Simulation summary

According to rev-vdW-DF2, niobium nitride (NbN) [Fm-3m] has a bulk modulus of 314 GPa. Experimentally, NbN (Fm-3m) has a bulk modulus of 292 GPa (single crystal, from measured single-crystal elastic constants).

At the r2SCAN level, calcium boride (CaB6) [Pm-3m] (using the YB6 cell parameters) shows a shear modulus (Hill average) of 96.75 GPa, a Young's modulus (Hill average) of 245.0 GPa, an elastic constant C11 of 491.8 GPa, an elastic constant C12 of 16.08 GPa and an elastic constant C44 of 47.49 GPa. In experiments on unstrained CaB6 (Pm-3m), the Young's modulus is 451.11 GPa (293 K).

At the PBE level, titanium vanadium oxide (TiVO4) [I-4m2] (+3.6% (001) biaxial strain) shows a volume of 11.6 Å³/atom.

According to MACE-MPA-0 (machine-learned potential), LaAlO3 [P3m1] has an energy of formation of -2.91 eV/atom. In the lab, La2Al2O6 (R-3c) shows a formation enthalpy of -3588 kJ/mol, or -3.7185 eV/atom (298 K).